Computed values

r²SCAN run on intermetallic Ti2BeAl (P4/mmm), (101) facet finished: surface energy = 2.09 J/m2
r²SCAN run on hafnium germanide (HfGe) (Fm-3m) finished: theoretical band gap = 0.00 eV; vs experiment: HfGe (Pnma): band gap 0 eV (metallic, no gap)
r2SCAN+rVV10 run on C54 TiGe2, hydrogen interstitial defect finished: volume that one added H atom takes up = 3.5 Å³, change of the cell's net moment with one H atom added = 0.00 μB
r²SCAN run on intermetallic TaPt2 (Cmcm), (010) facet finished: surface energy = 1.94 J/m2
r²SCAN run on potassium sodium lithium antimonide (KNa2Li6Sb3) (Immm) finished: net magnetic moment = 0.00 μB/atom
r²SCAN run on tantalum sulfide (Ta2S3) (P-62m) finished: volume = 17.8 Å³/atom
PBEsol run on cobalt palladium silicide (CoPdSi) (F-43m) finished: density = 8.00 g/cm³, energy above competing phases = 216 meV/atom, states at Fermi level = 0.58 per eV per atom
r2SCAN+rVV10 run on SbO(PO4) (C2/c) finished: shear modulus = 51 GPa, Young's modulus = 131 GPa
r²SCAN run on intermetallic Tb4ReGa12 (Im-3m) finished: density = 8.69 g/cm³, energy above competing phases = 32 meV/atom, states at Fermi level = 0.50 per eV per atom
r²SCAN run on Ni8GeSi7 (P-1), (010) facet, spin-unpolarized finished: surface energy = 1.83 J/m2
PBEsol run on intermetallic Zr3Fe (I-42m) finished: bulk modulus = 119 GPa
HSE06 run on SrGa2Si2O8 (C2/c) finished: theoretical band gap = 5.86 eV
r²SCAN run on HfPt8 (I4/mmm) finished: density = 20.52 g/cm³, energy above competing phases = -33 meV/atom, cohesive energy = 6.32 eV/atom, states at Fermi level = 0.93 per eV per atom
r2SCAN+rVV10 run on Pb2Ti3O8 (C2/m) finished: volume = 13.6 Å³/atom
HSE06 run on ScIn7Ge7O24(CO4) (P1) finished: theoretical band gap = 3.78 eV
r²SCAN run on yttrium zirconium nitride (Y5ZrN6) (P6_3/mmc), (10-13) facet finished: surface energy = 2.17 J/m2
HSE06 (on a learned potential's structures, which DFT didn't relax again where its forces were small, with any size correction from that potential's own relaxations, and in HSE06's lattice) run on Rb4(SO4)Te (Pmc2_1), ion: Cu, by: interstitial, directions: 1 finished: migration barrier for interstitial Cu along the easiest path, by HSE06 = 1.11 eV
r2SCAN+rVV10 run on barium calcium copper silicide (Ba2CaCu2Si2) (P-3m1) finished: net magnetic moment = 0.12 μB/atom
r2SCAN+rVV10 run on BiTi6S13Cl (R-3), (0001) facet finished: surface energy = 0.13 J/m2
r²SCAN run on intermetallic TaRu3 (Pm-3m), (111) facet finished: surface energy = 2.50 J/m2
r²SCAN run on cesium lutetium oxide (CsLuO2) (R-3m) finished: formation energy = -2.86 eV/atom
r2SCAN+rVV10 run on Th2CdZnAs2N2 (R-3m), (0001) facet, against: TiO2 finished: semilocal ionisation energy = 4.76 eV, semilocal electron affinity = 3.99 eV
HSEsol run on Hg2AlBr5 (C2221) finished: formation energy = -0.88 eV/atom
r²SCAN run on platinum aluminum tin germanide (Pt4AlSnGe2) (Cmc2_1) finished: bulk modulus = 153 GPa